Calculated properties

Task: estimate the GGA-PBEsol result for cubic cadmium selenide [F-43m, no. 216].
Answer: average κL at 300 K 8.616 W m⁻¹ K⁻¹ and mean κ_lat of the monoisotopic crystal at T = 300 K 8.916 W m⁻¹ K⁻¹
Experiment gives CdSe (wurtzite, P63mc) a thermal conductivity of 6.2 W/(m K) (single crystal).

Q: What does PET-OMAD-S+D3(BJ) (machine-learned potential) give for ordered AlP0.5Sb0.5 [P-4m2, no. 115] (external pressure of 2 GPa)?
A: The average κL at 300 K is 27.06 W m⁻¹ K⁻¹, the basal-plane (⊥ c) lattice thermal conductivity at T = 300 K is 28.94 W m⁻¹ K⁻¹, the c-axis component of the lattice thermal conductivity tensor at 300 K is 23.30 W m⁻¹ K⁻¹ and the mean κ_lat of the monoisotopic crystal at T = 300 K is 27.49 W m⁻¹ K⁻¹.

Q: What does PET-OMat-S (machine-learned potential) give for GaAlBAs3 [P3m1, no. 156] ((11-20) plane strained biaxially by +1%)?
A: The average κL at 300 K is 17.95 W m⁻¹ K⁻¹, the basal-plane (⊥ c) lattice thermal conductivity at T = 300 K is 18.98 W m⁻¹ K⁻¹, the c-axis component of the lattice thermal conductivity tensor at 300 K is 15.89 W m⁻¹ K⁻¹ and the mean κ_lat of the monoisotopic crystal at T = 300 K is 18.19 W m⁻¹ K⁻¹.

Q: What does GGA-PBEsol give for K2PdC2 [P-3m1, no. 164] ([0001] axis strained uniaxially by +0.5%) (remark: doubtful)?
A: The average κL at 300 K is 6.713 W m⁻¹ K⁻¹, the c-axis component of the lattice thermal conductivity tensor at 300 K is 16.32 W m⁻¹ K⁻¹ and the mean κ_lat of the monoisotopic crystal at T = 300 K is 6.873 W m⁻¹ K⁻¹.

Task: estimate the GGA-PBEsol result for 3C-silicon carbide [F-43m, no. 216].
Answer: average κL at 300 K 462.5 W m⁻¹ K⁻¹ and mean κ_lat of the monoisotopic crystal at T = 300 K 539.5 W m⁻¹ K⁻¹
As measured, it has a thermal conductivity of 4.9 W/(cm K) (β).

Q: What does PET-OMat-S (machine-learned potential) give for B2AsBi [P-4m2, no. 115]?
A: The average κL at 300 K is 121.3 W m⁻¹ K⁻¹, the basal-plane (⊥ c) lattice thermal conductivity at T = 300 K is 145.5 W m⁻¹ K⁻¹, the c-axis component of the lattice thermal conductivity tensor at 300 K is 72.72 W m⁻¹ K⁻¹ and the mean κ_lat of the monoisotopic crystal at T = 300 K is 124.8 W m⁻¹ K⁻¹.

Task: estimate the PET-OMat-S (machine-learned potential) result for 2H-copper aluminum oxide.
Answer: average κL at 300 K 44.94 W m⁻¹ K⁻¹, basal-plane (⊥ c) lattice thermal conductivity at T = 300 K 43.45 W m⁻¹ K⁻¹, c-axis component of the lattice thermal conductivity tensor at 300 K 47.92 W m⁻¹ K⁻¹ and mean κ_lat of the monoisotopic crystal at T = 300 K 45.52 W m⁻¹ K⁻¹
Measurements on CuAlO2 (delafossite, R-3m) find a thermal conductivity of 3.5 W/(m K) (298 K, bulk material).

Task: estimate the PET-OMAD-S (machine-learned potential) result for YTlS2 [R-3m, no. 166].
Answer: average κL at 300 K 1.688 W m⁻¹ K⁻¹, basal-plane (⊥ c) lattice thermal conductivity at T = 300 K 1.990 W m⁻¹ K⁻¹, c-axis component of the lattice thermal conductivity tensor at 300 K 1.085 W m⁻¹ K⁻¹ and mean κ_lat of the monoisotopic crystal at T = 300 K 1.694 W m⁻¹ K⁻¹

Task: estimate the PET-MAD-S 1.6 (machine-learned potential) result for zinc-blende gallium arsenide (strained +2.25% in shear between [110] and [001]).
Answer: average κL at 300 K 37.46 W m⁻¹ K⁻¹ and mean κ_lat of the monoisotopic crystal at T = 300 K 38.32 W m⁻¹ K⁻¹
Experimentally, unstrained GaAs (F-43m) has a thermal conductivity of 46 W/(m K) (typical value).

Task: estimate the PET-OMAD-S (machine-learned potential) result for magnesium aluminate spinel (external pressure of 4.5 GPa).
Answer: average κL at 300 K 34.80 W m⁻¹ K⁻¹ and mean κ_lat of the monoisotopic crystal at T = 300 K 35.28 W m⁻¹ K⁻¹
Experimentally, MgAl2O4 (Fd-3m) at ambient pressure has a thermal conductivity of 19 W/(m K) (295 K).

Task: estimate the PET-OMAD-S+D3(BJ) (machine-learned potential) result for BAl2As3 [I-4m2, no. 119].
Answer: average κL at 300 K 39.90 W m⁻¹ K⁻¹, basal-plane (⊥ c) lattice thermal conductivity at T = 300 K 46.76 W m⁻¹ K⁻¹ and mean κ_lat of the monoisotopic crystal at T = 300 K 40.32 W m⁻¹ K⁻¹

Q: What does PET-OMat-S (machine-learned potential) give for Ga3P2Sb [Imm2, no. 44]?
A: The average κL at 300 K is 24.61 W m⁻¹ K⁻¹ and the mean κ_lat of the monoisotopic crystal at T = 300 K is 25.61 W m⁻¹ K⁻¹.

Task: estimate the PET-OMat-S (machine-learned potential) result for O3-NaRhO2 [R-3m] (-4.5% biaxial strain in the (0001) plane).
Answer: average κL at 300 K 28.66 W m⁻¹ K⁻¹, basal-plane (⊥ c) lattice thermal conductivity at T = 300 K 39.41 W m⁻¹ K⁻¹, c-axis component of the lattice thermal conductivity tensor at 300 K 7.144 W m⁻¹ K⁻¹ and mean κ_lat of the monoisotopic crystal at T = 300 K 28.70 W m⁻¹ K⁻¹

Task: estimate the PET-OMAD-S (machine-learned potential) result for GaAlN2 [P3m1] (+1% biaxial strain in the (0001) plane).
Answer: average κL at 300 K 151.5 W m⁻¹ K⁻¹, basal-plane (⊥ c) lattice thermal conductivity at T = 300 K 173.2 W m⁻¹ K⁻¹, c-axis component of the lattice thermal conductivity tensor at 300 K 108.2 W m⁻¹ K⁻¹ and mean κ_lat of the monoisotopic crystal at T = 300 K 161.0 W m⁻¹ K⁻¹

Q: What does PET-OMat-S (machine-learned potential) give for Ruddlesden-Popper barium orthostannate [I4/mmm, no. 139] ([001] axis strained uniaxially by +1.6%)?
A: The average κL at 300 K is 3.591 W m⁻¹ K⁻¹, the basal-plane (⊥ c) lattice thermal conductivity at T = 300 K is 4.301 W m⁻¹ K⁻¹, the c-axis component of the lattice thermal conductivity tensor at 300 K is 2.171 W m⁻¹ K⁻¹ and the mean κ_lat of the monoisotopic crystal at T = 300 K is 3.604 W m⁻¹ K⁻¹.

Task: estimate the PET-MAD-S 1.6 (machine-learned potential) result for ordered Sc0.5Al0.5N [P3m1, no. 156].
Answer: average κL at 300 K 55.34 W m⁻¹ K⁻¹, basal-plane (⊥ c) lattice thermal conductivity at T = 300 K 66.07 W m⁻¹ K⁻¹, c-axis component of the lattice thermal conductivity tensor at 300 K 33.88 W m⁻¹ K⁻¹ and mean κ_lat of the monoisotopic crystal at T = 300 K 55.37 W m⁻¹ K⁻¹

Q: What does PET-OMAD-S (machine-learned potential) give for SrMg2As2 [P-3m1]?
A: The average κL at 300 K is 6.421 W m⁻¹ K⁻¹, the basal-plane (⊥ c) lattice thermal conductivity at T = 300 K is 6.454 W m⁻¹ K⁻¹, the c-axis component of the lattice thermal conductivity tensor at 300 K is 6.355 W m⁻¹ K⁻¹ and the mean κ_lat of the monoisotopic crystal at T = 300 K is 6.484 W m⁻¹ K⁻¹.

Q: What does PET-OMat-S+D3(BJ) (machine-learned potential) give for anatase-type zirconia?
A: The average κL at 300 K is 11.62 W m⁻¹ K⁻¹, the basal-plane (⊥ c) lattice thermal conductivity at T = 300 K is 14.09 W m⁻¹ K⁻¹, the c-axis component of the lattice thermal conductivity tensor at 300 K is 6.681 W m⁻¹ K⁻¹ and the mean κ_lat of the monoisotopic crystal at T = 300 K is 11.73 W m⁻¹ K⁻¹.
Experiment gives ZrO2 (phase not stated) a thermal conductivity of 2.1 W/(m K) (ceramic, 298 K), a thermal conductivity of 2 W/(m K) (273 to 1473 K) and a thermal conductivity of 2 W/(m K) (typical value).

Q: What does GGA-PBEsol give for Zn4TeS3 [P-43m]?
A: The average κL at 300 K is 14.79 W m⁻¹ K⁻¹ and the mean κ_lat of the monoisotopic crystal at T = 300 K is 15.80 W m⁻¹ K⁻¹.

Task: estimate the GGA-PBEsol result for rock-salt strontium sulfide [Fm-3m, no. 225].
Answer: average κL at 300 K 12.66 W m⁻¹ K⁻¹ and mean κ_lat of the monoisotopic crystal at T = 300 K 12.77 W m⁻¹ K⁻¹

Q: What does PET-OMAD-S (machine-learned potential) give for CaMg2SbAs [P-3m1, no. 164] (2/2 superlattice) (remark: doubtful)?
A: The average κL at 300 K is 3.048 W m⁻¹ K⁻¹, the basal-plane (⊥ c) lattice thermal conductivity at T = 300 K is 3.201 W m⁻¹ K⁻¹, the c-axis component of the lattice thermal conductivity tensor at 300 K is 2.741 W m⁻¹ K⁻¹ and the mean κ_lat of the monoisotopic crystal at T = 300 K is 3.072 W m⁻¹ K⁻¹.

Q: What does PET-OMat-S (machine-learned potential) give for ordered Al0.75Ga0.25P [P-43m, no. 215]?
A: The average κL at 300 K is 41.65 W m⁻¹ K⁻¹ and the mean κ_lat of the monoisotopic crystal at T = 300 K is 42.70 W m⁻¹ K⁻¹.

Task: estimate the GGA-PBEsol result for zinc-blende gallium phosphide [F-43m, no. 216] ((001) plane strained biaxially by -0.75%).
Answer: average κL at 300 K 110.3 W m⁻¹ K⁻¹, basal-plane (⊥ c) lattice thermal conductivity at T = 300 K 109.4 W m⁻¹ K⁻¹, c-axis component of the lattice thermal conductivity tensor at 300 K 112.2 W m⁻¹ K⁻¹ and mean κ_lat of the monoisotopic crystal at T = 300 K 123.8 W m⁻¹ K⁻¹
When unstrained GaP (F-43m) is measured, the thermal conductivity is 100 W/(m K) (300 K) and the thermal conductivity is 110 W/(m K) (300 K). When unstrained GaP (cubic, F-43m) is measured, the thermal conductivity is 0.77 W/(cm K) (300 K).

Task: estimate the PET-MAD-S 1.6 (machine-learned potential) result for rock-salt barium selenide ([110] axis strained uniaxially by -1%).
Answer: average κL at 300 K 9.153 W m⁻¹ K⁻¹ and mean κ_lat of the monoisotopic crystal at T = 300 K 9.411 W m⁻¹ K⁻¹